Compound & Space group & System & lab value & Functional & Remark & Result \\
\hline
alpha-TiNBr & Pmmn & -1.5% uniaxial strain along [001] & - & HSE06 & - & computed bandgap 1.6 eV \\
PdIn$_4$ & C2/m & - & - & PET-OMat-S (machine-learned potential) & - & bulk modulus K 35 GPa \\
hexagonal graphite (C) & - & - & volume 8.82 Å³/atom (diffraction) & r2SCAN+rVV10 & - & V/N 9 A^3/atom \\
AuAgIn$_3$ & C2 & - & - & PBE & - & ΔH$_f$ 0.0 eV per atom \\
WMo3Te8 & Imm2 & +3.6% uniaxial strain along [001] & - & rev-vdW-DF2 & - & applied uniaxial stress (σ > 0 for tension) 3.847 GPa \\
BaSrTi$_2$O$_6$ & P4/mmm & under uniaxial strain of +1% in the [001] direction, other dimensions fixed & BaSrTi2O6 (alloy, Pm-3m): band gap 3.46 eV (film, optical absorption edge) & PBEsol & - & computed bandgap 1.8 eV \\
SiO$_2$ & Fddd & - & SiO2 (amorphous): electron mass 0.5 m_e (film, tunnelling effective mass, thermally grown thin oxide, Fowler-Nordheim tunnelling) & PBEsol & - & electron effective mass m* 0.52 m0 \\
Zn$_3$TeO$_6$ & R3 & (0001)-plane biaxial strain: -3.6% & - & PBEsol & - & unit cell dimension a 5.017 Å; unit-cell edge length c 14.28 Å; mass per unit volume 6.719 g/cm^3; mean distance to the closest neighbouring atom 1.948 Å; shortest center-to-vertex distance in the Te coordination polyhedron 1.922 Å; longest Te–X distance (X = first-shell neighbor) 1.953 Å \\
Ti5SiN8 & F-43m & - & - & PBEsol & - & hole effective mass (harmonic mean over directions) 0.585 m0 \\
Fe$_4$AsP & P2$_1$/m & non-spin-polarized & - & WC & doubtful: it includes the strain energy of another functional's geometry & ΔE relative to the FM-initialized calculation 100.7 meV per Fe atom \\
HgSn2ZnS4 & P4/nmm & - & - & rVV10 & doubtful & electronic DOS in a window of about ±0.4 eV centered on the Fermi energy 0.241 states/eV per atom \\
In$_2$SeS & - & sheet & - & PBEsol+D3(BJ) & doubtful & IP 5.9 eV \\
RuCoIr2Si8 & P2/m & - & - & PBE & - & mean Ir-site bond distance (CN = 8) 2.474 Å \\
Sr$_2$SiCO$_6$ & R32 & - & - & PBE & - & electron effective mass m* 0.67 m0 \\
TiVSi2 & Immm & +3% uniaxial strain along [001], other dimensions held & - & PBEsol & - & electronic DOS in a window of about ±0.2 eV centered on the Fermi energy 0.664 states/eV per atom; average Fermi velocity 3.937 10⁵ m/s; elastic strain energy 9.223 meV per atom; applied uniaxial stress (σ > 0 for tension) 7.264 GPa \\
SrBi$_2$TiO$_6$ & R32 & - & - & BLYP & - & V/N 18 A^3/atom \\
YI$_3$ & - & sheet, constrained to the BiI$_3$ lattice & - & HSE06 & - & electron affinity χ 3.1 eV \\
trigonal W2SSeTe2 & P3m1, No. 156 & biaxially strained by +3% in the (0001) plane, cell otherwise fixed & - & SevenNet-0+D3(BJ) (machine-learned potential) & - & elastic strain energy 19.76 meV per atom; ⟨σ$_∥$⟩ (tension positive) 4.702 GPa \\
MnRu2Al & I4/mmm & on the lattice of MnFe2Al & - & PBEsol & - & net spin moment 0.0 Bohr magnetons per atom \\
NaCl-type LiH & - & - & - & HSE06@PBE & - & computed min. direct gap 3.980 eV \\
Sr2LaFeO6 & R-3 & - & - & MS2 & - & maximum spin magnetic moment on a single atom 2.439 μ_B \\
GaAl6N7 & R3m & -1.5% biaxial strain in the (0001) plane & - & PET-OMAD-S+D3(BJ) (machine-learned potential) & - & V/N 10 A^3/atom \\
NbSn$_2$O$_6$ & P$\bar{3}$m1 & - & - & MACE-MPA-0 (machine-learned potential) & doubtful: it relaxed to a cell whose proportions differ from the given one's by over 8% & bulk modulus K 109 GPa \\
AlVO$_4$ & I4$_1$/a & - & - & PBEsol & - & computed bandgap 1.8 eV \\
Ga$_7$P$_5$As$_2$ & R3m & - & - & GFN1-xTB (tight binding) & - & Voigt–Reuss–Hill shear modulus 35.22 GPa; Hill Young's modulus E$_H$ 89.65 GPa; elastic stiffness c11 118.4 GPa; elastic stiffness c12 43.94 GPa; elastic stiffness c13 35.28 GPa; elastic stiffness c33 125.8 GPa \\
Co$_2$Pd$_2$SiGe & P3m1 & uniaxial [0001] strain of -0.75% & - & PBEsol & - & unit cell dimension a 4.017 Å; unit-cell edge length c 5.457 Å; mass per unit volume 9.392 g/cm^3; mean distance to the closest neighbouring atom 2.390 Å; shortest center-to-vertex distance in the Si coordination polyhedron 2.320 Å; longest Si–X distance (X = first-shell neighbor) 2.320 Å \\
NiClI & - & sheet & - & PBE & - & net spin moment 0.7 Bohr magnetons per atom \\
HfNb3WC5 & R3m & +0.5% biaxial strain in the (0001) plane & - & MACE-MPA-0 (machine-learned potential) & - & V/N 11 A^3/atom \\
Mg$_3$CdSe$_4$ & P$\bar{4}$3m & - & - & HSE06@PBE & - & computed bandgap 2.8 eV \\
orthorhombic La$_2$Ti$_2$O$_7$ & Cmc2$_1$ & under uniaxial strain of -3.6% in the [010] direction, other dimensions fixed & - & PET-OMat-S+D3(BJ) (machine-learned potential) & - & elastic strain energy 11.74 meV per atom; applied uniaxial stress (σ > 0 for tension) -8.461 GPa \\
Mo$_2$RuCo & P4/mmm & - & - & MACE-MPA-0 (machine-learned potential) & - & elastic stiffness c44 118.6 GPa; VRH Poisson's ratio 0.329; v$_L$ (polycrystal) 6.057 km/s; aggregate shear-wave velocity V$_S$ 3.058 km/s; elastic-constant Debye temperature T$_D$ 423.6 K \\
ordered Sb2S0.5Se0.5Te2 & C2/m, #12 & - & - & PBE+D3(BJ) & - & mass per unit volume 6.314 g/cm^3; mean distance to the closest neighbouring atom 2.948 Å; unit cell dimension a 19.57 Å; lattice parameter b 4.164 Å; unit-cell edge length c 7.209 Å; conventional unit-cell parameter β 97.08 degrees \\